Calculated properties

- Al, (110) thin film, ~10 Å thick, outermost Al replaced by Ni: LDA calculated band gap Eg 0.00 eV
- cuprite (Cu2O), (111) face, 7.3 Å thick film: LDA calculated band gap Eg 0.62 eV [observed: bulk Cu2O (Pn-3m): band gap 2.1 eV (298 K)]
- ordered Ge0.75Sn0.25 in P2_1/m: vdW-DF2 calculated band gap Eg 0.00 eV
- Co3Al4(010) in Cm, 5.4 Å thick film: PBEsol calculated band gap Eg 0.00 eV
- MoSSe in P-3m1, sheet, 2 layers: PBE0@PBE calculated band gap Eg 2.04 eV [observed: MoSSe (P3m1): optical gap 1.78 eV (film, 1 layer, 0 K, photoluminescence of the neutral exciton)]
- Sn2GeSeTe2 in P3m1, (11-20) surface, 4.3 Å film: HSE06@PBE calculated band gap Eg 1.18 eV
- ordered Hf0.5Zr0.5O2(010) in Pmmn, 7.1 Å thick film: HSE06@PBE calculated band gap Eg 5.41 eV
- ZrO2, (100) thin film, ~10 Å thick, outermost O replaced by S: HSE06@PBE calculated band gap Eg 2.51 eV
- PbI2, sheet: HSE06 calculated band gap Eg 3.28 eV
- 4H-ZnS in P6_3mc: HSE06@PBE calculated band gap Eg 3.21 eV [observed: band gap 3.85 eV (4H)]
- PtSi4(101) in P4/nbm, 5.4 Å thick film: BLYP calculated band gap Eg 0.00 eV
- brookite TiO2 in Pbca, (010) surface, 4.6 Å film: HSE06 calculated band gap Eg 5.01 eV [observed: bulk TiO2 (brookite, Pbca): band gap 3.2 eV (direct)]